First-principles data

CuInSe2 (P-4m2), ε_[001] = +3%, uniaxial | PET-OMat-S (machine-learned potential) (remark: without LO-TO splitting) | highest Γ-point phonon frequency 199 1/cm [measured: unstrained CuInSe2 (I-42d): highest zone-centre phonon = 212 cm⁻¹ (unpolarised far-infrared reflectivity)]
ordered Na0.5Li0.5C (Imm2), under biaxial strain of +3% in the (010) plane | PBE (remark: without LO-TO splitting) | highest Γ-point phonon frequency 1875 1/cm
TaVS5 (I4mm) | PET-MAD-S 1.6 (machine-learned potential) (remark: without LO-TO splitting) | highest Γ-point phonon frequency 467 1/cm
SnGeSi2O8 (Imm2) | PBEsol (remark: without LO-TO splitting) | highest Γ-point phonon frequency 882 1/cm
Ta2NbSi3C6 (P3m1) | PET-OMAD-S (machine-learned potential) (remark: without LO-TO splitting) | highest Γ-point phonon frequency 805 1/cm
ordered Sn0.75Si0.25 (P63mc) | GFN1-xTB (tight binding) (remark: without LO-TO splitting) | highest Γ-point phonon frequency 347 1/cm
PbSbAsO6 (P312) | PBE (remark: without LO-TO splitting) | highest Γ-point phonon frequency 654 1/cm
Sc3SnN (Pm-3m) | PET-OMat-S (machine-learned potential) (remark: without LO-TO splitting) | highest Γ-point phonon frequency 461 1/cm
β-CoAl, under biaxial strain of +1% in the (001) plane | PET-OMat-S (machine-learned potential) (remark: without LO-TO splitting) | highest Γ-point phonon frequency 320 1/cm
Zr2W2C3 (R3m) | PET-OMat-S (machine-learned potential) (remark: without LO-TO splitting) | highest Γ-point phonon frequency 649 1/cm
BaSrSnPbO6 (Pmm2) | SevenNet-0 (machine-learned potential) (remark: without LO-TO splitting) | highest Γ-point phonon frequency 677 1/cm
theta-TaN (P-6m2), -3% biaxial strain in the (0001) plane, other dimensions held | MACE-MPA-0 (machine-learned potential) (remark: without LO-TO splitting) | highest Γ-point phonon frequency 544 1/cm